Simulation summary

DFT-r2SCAN gives cubic ordered Zr₁.₅Ti₀.₅Cu (space group Fd-3m) a net magnetic moment of 0.00 μB/atom.
DFT-r2SCAN predicts that CdZn3Se4 (space group P-43m) has a net magnetic moment of 0.00 μB/atom.
DFT-r2SCAN gives orthorhombic Th₂HTe₃ (space group Pnma) a density of 8.70 g/cm³, an energy above competing phases of -1 meV/atom, a cohesive energy of 4.80 eV/atom and a states at Fermi level of 0.43 per eV per atom.
DFT-r2SCAN gives tetragonal ThPd₅Al₂ (space group I4/mmm) a formation energy of -0.93 eV/atom.
DFT-r2SCAN predicts that orthorhombic Ba₂ZnS₃ (space group Pnma) has an electronic permittivity by r2SCAN of 5.01.
DFT-r2SCAN predicts that hexagonal HfSbH (space group P-6m2) has a calculated gap's slope with the logarithm of the volume of 0.70 eV, a gap's slope with pressure of -6.0 meV per GPa and a calculated least direct gap's slope with the logarithm of the volume of 0.70 eV.
DFT-r2SCAN gives hexagonal CaCdPb(10-11) surface (space group P-62m) a surface energy of 0.69 J/m2.
DFT-r2SCAN predicts that Ba2InNbO6 (space group Fm-3m) has a formation energy of -2.91 eV/atom.
DFT-r2SCAN gives monoclinic Y₆C₂N (space group C2/m) (face: (-1 1 2)) a surface energy of the lowest termination of (−112) of 0.98 J/m² and a work function of the lowest termination of (−112) of 2.70 eV.
DFT-HSE06 gives tetragonal Ga₄SnSb₂Te (space group I-42m) a calculated least direct gap of 0.66 eV, a calculated band gap with spin-orbit coupling of 0.44 eV, a density of 5.41 g/cm³ and an energy above competing phases of 18 meV/atom.
DFT-r2SCAN predicts that monoclinic Nb₂NiSi₂ (space group C2/m) has a net magnetic moment of 0.00 μB/atom.
DFT-HSE06 predicts that SrNb2O6 (space group Pm-3) has a calculated least direct gap of 2.86 eV and a calculated band gap with spin-orbit coupling of 2.82 eV. In the lab, SrNb2O6 (P21/c) shows a band gap of 4.18 eV (powder, UV-vis diffuse reflectance absorption edge).
DFT-r2SCAN predicts that tetragonal Ag₂ZnGeTe₄ (space group I-4) has a net magnetic moment of 0.00 μB/atom.
DFT-r2SCAN predicts that rhombohedral IrPt (space group R-3m) has a shear modulus of 140 GPa and a Young's modulus of 367 GPa.
DFT-r2SCAN gives the (11-20) surface of Y2ScGa3O9 (space group P63cm) a surface energy of 0.95 J/m2.
r²SCAN+rVV10 predicts that interstitial C in Ge2AsTe6 (space group C2/c) has a binding energy of one added C atom of -2.09 eV, a volume that one added C atom takes up of 38.5 Å³ and a change of the cell's net moment with one C atom added of 0.00 μB.
DFT-r2SCAN predicts that orthorhombic Hf₂₄MnSi₁₅ (space group Imm2) has a bulk modulus of 147 GPa.
DFT-r2SCAN predicts that tetragonal BaHo₂FeS₅(001) surface (space group I4/mcm) has a surface energy of 0.65 J/m2.
DD-r²SCANH with spin-orbit coupling predicts that scheelite-type NaTcO₄ has an excess of the least direct gap over the band gap by DD-r2SCANH of 0.00 eV.
DFT-HSE06 predicts that Sr2Ga2O5 (space group Pbca) has a volume of 14.4 Å³/atom.
r²SCAN+rVV10 gives GaSb a formation energy of -0.21 eV/atom. As measured, it has a formation enthalpy of -41.8 kJ/mol (298 K).
r²SCAN+rVV10 gives rhombohedral PbMgF₆(01-15) surface (space group R-3) (remark: may be polar) a surface energy of 1.37 J/m2.
DFT-HSE06 gives orthorhombic Na₂PdSe₂ (space group Cmc2₁) a calculated least direct gap of 2.10 eV and a calculated band gap with spin-orbit coupling of 1.54 eV.
DFT-r2SCAN gives interstitial Zn in ε-Ag3Sn (space group Pmmn) a binding energy of one added Zn atom of -1.62 eV, a voltage for one added Zn atom of -0.81 V, a volume that one added Zn atom takes up of 26.9 Å³ and a change of the cell's net moment with one Zn atom added of 0.00 μB.